TlLuS2 [R-3m] / r²SCAN+rVV10 / volume 24.7 Å³ per atom
LiClO4 [F-43m] / GGA-PBE / formation energy -0.55 eV per atom; vs experiment: LiClO4 (Pnma): formation enthalpy -381 kJ/mol (298.15 K, evaluated thermochemical table)
BiSn2Se2Br3 [Cmc21] / a fit to the RPA's screening (on r²SCAN's bands) / inverse range of the screening 1.14 Å⁻¹
TaSeS [P-3m1] / r²SCAN+rVV10 / density 7.73 g/cm³ / energy above competing phases 2 meV/atom / states at Fermi level 0.45 per eV per atom
VO(OH)2 [C2/c] / r²SCAN+U+rVV10 fit to orders, mean field / mean-field Curie temperature by the fit to orders 13 K
BaThSe3 [Pnma], species: Se, start: crystal / r²SCAN / mass that the first step gives off as Se 13.0 %
Ba2Bi [I4/mmm] / r²SCAN+rVV10 / volume 44.3 Å³ per atom
ordered InTe0.5S0.5 [Pmmn] / r²SCAN+rVV10 / magnetic moment 0.00 μB per atom
K3VO4 [P21/m] / r²SCAN / volume 18.1 Å³ per atom; vs experiment: K3VO4 (I-42m): volume 17.82 Å³/atom (diffraction)
GePN3 [P21] / r²SCAN / density 4.05 g/cm³ / energy above competing phases 24 meV/atom / cohesive energy 4.60 eV/atom
cubic BaF2 [Fm-3m] / r²SCAN0 / calculated least direct gap 10.01 eV / density 4.95 g/cm³ / energy above competing phases -946 meV/atom; vs experiment: smallest direct gap 11.0 eV (fluorite, single crystal, Γ15-Γ1 interband transition, above exciton peak, reflection spectra), density 4.83 g/cm³ (293 K)
O3-NaCoO2 / r²SCAN+rVV10 / bulk modulus 164 GPa